{"formula": "SnS", "sg": "Cmc2₁, #36", "case": "freestanding sheet, 1L", "xc": "hybrid DFT (HSE06)", "calculated band gap [eV]": 2.21, "experiment": "SnS (orthorhombic monolayer, Pnma): optical gap 1.4 eV (monolayer, UV-visible absorption)"}
{"formula": "VMo2CrN4", "sg": "P-6m2", "xc": "DFT (r2SCAN)", "lattice constant a [Å]": 2.766, "lattice constant c [Å]": 10.97, "density [g/cm³]": 8.019, "mean distance to the nearest neighbour [Å]": 2.068, "shortest distance between two atoms [Å]": 2.021}
{"formula": "Ga₂SeTe₂", "sg": "Cc, #9", "case": "Cl_Se defect, substitution level 1/6", "xc": "DFT (r2SCAN)", "lattice constant a [Å]": 12.49, "lattice constant b [Å]": 7.159, "lattice constant c [Å]": 7.959, "mean distance from the doped site to its 2 nearest neighbours [Å]": 2.408, "change in volume per atom [%]": 0.914}
{"formula": "Zr₅AlPb₂", "sg": "I4/mcm, #140", "case": "(101) slab, 9.9 Å thick film", "xc": "DFT (r2SCAN)", "surface energy [J/m²]": 1.59}
{"formula": "ScNbB₃", "sg": "Cmcm, #63", "xc": "DFT (PBEsol)", "elastic Debye temperature [K]": 933.4}
{"formula": "monoclinic HfO₂", "sg": "P2₁/c, #14", "case": "(100) slab, 15.1 Å thick film", "xc": "hybrid DFT (HSE06)", "calculated smallest direct gap [eV]": 5.339, "experiment": "bulk HfO2 (monoclinic, P21/c): smallest direct gap 5.61 eV (powder, 300 K, diffuse reflectance)"}
{"formula": "AgInTe2", "sg": "I-42d", "case": "Mo substituting for Ag, 25% Mo", "xc": "DFT (r2SCAN)", "remark": "doubtful: the run may have ended in a false, metastable or unconverged electronic or spin state", "net spin moment of the cell [μB]": 0.981, "largest spin moment on one atom [μB]": 0.705}
{"formula": "Ru₃CoNi₂Al₆", "sg": "Amm2, #38", "xc": "DFT (r2SCAN)", "remark": "doubtful", "density of states within about 0.4 eV of the Fermi level [states/eV per atom]": 0.401}